Calculated properties

With DFT (PBE), we obtain for tetragonal BTO (P4mm, #99) a volume of 13 Å³/atom. As measured, it has a volume of 12.81 Å³/atom (298 K, diffraction).

Calculations on La3Ni (Pnma, #62) with DFT (PBE) yield a volume of 30 Å³/atom.

Calculations on AgNbO3 (Pbcm) with BEEF-vdW yield a volume of 13 Å³/atom. When it is measured, the volume is 12.15 Å³/atom (292 K, diffraction).

Calculations on RuO2 (Pa-3) with HSEsol yield a volume of 9 Å³/atom. As measured, RuO2 (P42/mnm) has a volume of 10.46 Å³/atom (diffraction).

Calculations on Zr2Co (I4/mcm, #140) with rVV10 yield a volume of 19 Å³/atom. When Zr2Co (I4/mcm) is measured, the volume is 18.62 Å³/atom (diffraction).

With r2SCAN+D3, we obtain for olivine-type cadmium orthogermanate a volume of 14 Å³/atom. In experiments on it, the volume is 13.54 Å³/atom (diffraction).

Calculations on CeRhIn5 (P4/mmm, #123) with DFT (LDA) yield a volume of 22 Å³/atom.

Calculations on CsYTe3O8 (R-3) with DFT (PBE) yield a volume of 18 Å³/atom. In experiments on it, the volume is 17.48 Å³/atom (298 K, diffraction).

Calculations on fluorite cadmium fluoride (Fm-3m, #225) with r2SCAN+D3 yield a volume of 13 Å³/atom. When it is measured, the volume is 13.03 Å³/atom (diffraction).

With hybrid DFT (HSE06), we obtain for KZn4(BO3)3 (P2/c, #13) a volume of 13 Å³/atom. When KZn4(BO3)3 (P2/c) is measured, the volume is 12.70 Å³/atom (diffraction).

Calculations on ZnB12O14(OH)10 (P21/c, #14) with B3LYP yield a volume of 9 Å³/atom. When ZnB12O14(OH)10 (P21/c) is measured, the volume is 8.94 Å³/atom (296 K, diffraction).

With optB88-vdW, we obtain for Fe3Al2Si4 (Cmcm, #63) a volume of 13 Å³/atom. When it is measured, the volume is 12.81 Å³/atom (293 K, diffraction).

Calculations on Hf2Au (I4/mmm, #139) with RPBE yield a volume of 21 Å³/atom. As measured, it has a volume of 20.19 Å³/atom (diffraction).

Calculations on palladium(II) selenide (PdSe) (P42/mbc, #135) with rev-vdW-DF2 yield a volume of 20 Å³/atom. In the lab, it shows a volume of 19.50 Å³/atom (153 K, diffraction).

With MACE-MPA-0 (a learned potential that was trained on PBE), at its own relaxed structure and not DFT's, we obtain for full-Heusler Pd2HfGa a volume of 17 Å³/atom.

With HSEsol, we obtain for Sr2SnSe5 (P21212) a volume of 26 Å³/atom. Experimentally, Sr2SnSe5 (P21212) has a volume of 26.77 Å³/atom (293 K, diffraction).

With vdW-DF-cx, we obtain for BiTeCl (P63mc) a volume of 33 Å³/atom.

Calculations on A15 trivanadium silicide with SCAN yield a volume of 13 Å³/atom. In experiments on V3Si (Pm-3n), the volume is 13.15 Å³/atom (diffraction).

Calculations on palladium thiophosphate (Pd3P2S8) (P-3m1, #164) with r2SCAN+rVV10 yield a volume of 23 Å³/atom. Experimentally, Pd3P2S8 (P-3m1) has a volume of 22.54 Å³/atom (diffraction).

Calculations on α-iron tetraphosphide with revPBE+D3 yield a volume of 14 Å³/atom. In experiments on FeP4 (C2221), the volume is 14.13 Å³/atom (diffraction).

With DFT (r2SCAN), we obtain for alpha-iron(III) oxide a volume of 10 Å³/atom. Experiment gives Fe2O3 (R-3c) a volume of 10.06 Å³/atom (diffraction).

Calculations on cubic cobalt diselenide (Pa-3, #205) with AM05 yield a volume of 16 Å³/atom. As measured, it has a volume of 16.76 Å³/atom (diffraction).

Calculations on η-AuSn4 (Ccce) with rev-vdW-DF2 yield a volume of 26 Å³/atom. Experimentally, AuSn4 (Aea2) has a volume of 24.84 Å³/atom (diffraction).

Calculations on α-zinc phosphide with MS2 yield a volume of 18 Å³/atom. When it is measured, the volume is 18.59 Å³/atom (diffraction).

With RPBE, we obtain for Sr5Nb4O15 (P-3c1, #165) a volume of 14 Å³/atom. Experiment gives it a volume of 13.30 Å³/atom (293 K, diffraction).

Calculations on cubic silicon hexaboride with BLYP yield a volume of 10 Å³/atom. When it is measured, the volume is 10.06 Å³/atom (diffraction).

Calculations on Magnéli phase tetravanadium heptoxide with optB86b-vdW yield a volume of 10 Å³/atom. Experimentally, it has a volume of 10.04 Å³/atom (diffraction).

With RPBE, we obtain for A15 Nb3Pb (Pm-3n, #223) a volume of 20 Å³/atom. In the lab, it shows a volume of 18.96 Å³/atom (diffraction).

Calculations on Ti2CS MAX phase with r2SCAN, at 300 K with vibrations yield a volume of 13 Å³/atom. In the lab, it shows a volume of 12.49 Å³/atom (diffraction).

Calculations on half-Heusler YNiSb with r2SCANh yield a volume of 21 Å³/atom. As measured, it has a volume of 20.96 Å³/atom (diffraction).

With r2SCAN+rVV10, we obtain for Bi2CdS4 (C2/m, #12) a volume of 24 Å³/atom.

With PBE0, we obtain for geikielite (magnesium titanate) a volume of 10 Å³/atom. In experiments on MgTiO3 (R-3), the volume is 10.25 Å³/atom (diffraction).